Calculated properties

GGA-PBE gives W₃GeSi₅ (space group Imm2) a longest distance from Ge to its first shell of neighbours of 2.689 Å. rigid-ion Morse (force field) gives cubic perovskite barium titanate ((001) plane strained biaxially by -4.5%) a volume of 12 Å³ per atom. In experiments on unstrained BaTiO3 (Pm-3m), the volume is 13.61 Å³/atom (diffraction). PBE+rVV10L predicts that a 2D slab of BiSbTe₃ has an ionization energy of 5.2 eV. SevenNet-l3i5 (machine-learned potential) predicts that BaSrRu₂O₆ (space group Amm2) has a shear modulus (Hill average) of 61.83 GPa and a Young's modulus (Hill average) of 161.4 GPa.